DFT results

When GeSi₄Sn in I-4m2, #119 (-2.25% biaxial strain in the (001) plane) is calculated with hybrid DFT (HSE06), the calculated band gap is 0.66 eV. When BaMgOS in P6₃mc, #186 is calculated with DFT-PBEsol, the electron effective mass is 0.30 m_e. When BiCs₂PSr₂ in P4mm, #99 is calculated with DFT (r2SCAN), the lowest optical phonon at the zone centre (negative if imaginary) is 24.72 cm⁻¹, the mean electronic relative permittivity is 5.721 and the long-wavelength refractive index (mean over directions) is 2.392. When ordered In₀.₅Ga₀.₅MoO₄ in P-3m1, #164 is calculated with TM, the calculated band gap is 2.70 eV. When ZrV3 in Fm-3m (on the lattice of TiV3) is calculated with OFR2, the density of states within about 0.2 eV of the Fermi level is 1.520 states/eV per atom and the mean Fermi velocity is 3.656 10⁵ m/s. We ran DFT (r2SCAN) on B₄Hf₃ in Immm, #71 and found that its formation energy is -0.91 eV/atom. We ran SevenNet-0+D3(BJ) (machine-learned potential) on ZnSnSb2 in I-42d (+0.75% biaxial strain in the (110) plane) (remark: without LO-TO splitting) and found that its highest zone-center phonon is 190 cm-1. We ran EAM (force field) on Pt7Au in Fm-3m and found that its shear modulus (Hill average) is 52.41 GPa, its Young's modulus (Hill average) is 147.6 GPa, its elastic constant C11 is 316.9 GPa, its elastic constant C12 is 242.0 GPa, its elastic constant C44 is 65.68 GPa and its Poisson's ratio (Hill average) is 0.408. We ran mBJ on IO₆PbSc in P312, #149 and found that its hole mass (harmonic mean over directions) is 0.775 m_e. We ran DFT (r2SCAN) on 2H-AuAlO2 in P63/mmc and found that its elastic constant C33 is 516.9 GPa, its elastic constant C44 is 34.98 GPa, its Poisson's ratio (Hill average) is 0.324, its longitudinal speed of sound in a polycrystal is 5.613 km/s, its transverse speed of sound in a polycrystal is 2.866 km/s and its elastic Debye temperature is 428.3 K. We ran r²SCAN+D3(BJ)-ATM on C₄HfSiTi₂ in P3m1, #156 (-0.8% biaxial strain in the (0001) plane) (remark: without LO-TO splitting) and found that its highest zone-center phonon is 838 cm-1. We ran DFT (r2SCAN) on MnCo2Ge in Fm-3m (-0.8% uniaxial strain along [111]) and found that its volume is 11.4 Å³/atom. We ran MACE-MPA-0 (machine-learned potential) on GaMg₂Zr₂ in I4/mmm, #139 and found that its elastic constant C44 is 57.82 GPa, its Poisson's ratio (Hill average) is 0.273, its longitudinal speed of sound in a polycrystal is 4.843 km/s, its transverse speed of sound in a polycrystal is 2.707 km/s and its elastic Debye temperature is 326.8 K. When 1T-NbSe₂ (at 4 GPa) is calculated with BEEF-vdW, the volume is 21.0 Å³/atom. In the lab, NbSe2 (P-6m2) at ambient pressure shows a volume of 21.56 Å³/atom (diffraction). We ran hybrid DFT (HSE06) on BaS₃Sn in C2/m, #12 (remark: doubtful) and found that its hole mass (harmonic mean over directions) is 0.618 m_e. We ran DFT (LDA) on S₃SbZn in C2/m, #12 (remark: without LO-TO splitting) and found that its highest zone-center phonon is 344 cm-1. We ran DFT (r2SCAN) on Pd₃Zn in Pmmm, #47 and found that its calculated band gap is 0.00 eV. We ran hybrid DFT (HSE06) on ordered K₀.₅Na₁.₅Te in P-4m2, #115 (remark: doubtful: it includes the strain energy of another functional's geometry) and found that its formation energy is -1.04 eV/atom. We ran r²SCAN+rVV10 on Zn2AsBr in I-42d and found that its formation energy is -0.56 eV/atom. We ran DFT-PBEsol on IrNbZn in Cmcm, #63 and found that its bulk modulus is 219 GPa. We ran TASK on rock-salt SrO in Fm-3m (+0.8% biaxial strain in the (001) plane) and found that its calculated band gap is 4.95 eV. In experiments on unstrained SrO (Fm-3m), the band gap is 5.8 eV. When ordered Ga₀.₂₅Al₀.₇₅N in P-43m, #215 (+1.5% biaxial strain in the (111) plane, other dimensions held) is calculated with DFT (r2SCAN), the mean distance to the nearest neighbour is 1.910 Å, the shortest distance from N to its first shell of neighbours is 1.901 Å and the longest distance from N to its first shell of neighbours is 1.973 Å. When AlSiYZn₂ in Imm2, #44 is calculated with DFT (LDA), the volume is 16.6 Å³/atom. We ran hybrid DFT (HSE06) on Ba₂CaNbO₆ in C2/m, #12 (-1.5% uniaxial strain along [100]) and found that its calculated band gap is 0.00 eV.